half-Heusler TiIrSb (space group F-43m) (-1.2% uniaxial deformation along [110]) was studied in HSE06, where its calculated smallest direct gap equals 2.499 eV. As measured, unstrained TiIrSb (F-43m) has a smallest direct gap of 2.4 eV (powder, diffuse reflectance).

Within HSE06, Zr2As (space group I4/mmm) (-1% uniaxial deformation along [001]) is found to have a lowest q = 0 optical phonon frequency ν_opt (minus sign if imaginary) of 94.78 cm^-1.

Within LDA, CsSrI3 (space group Cmcm) is found to have a calculated band gap of 3.55 eV.

BaSrBi10 (space group C2/m) (+4.5% shear deformation between [010] and [100]) was studied in r2SCAN (remark: doubtful: it relaxed to a cell whose proportions differ from the given one's by over 8%; without LO-TO splitting), where its highest Γ-point phonon frequency equals 129 cm^-1.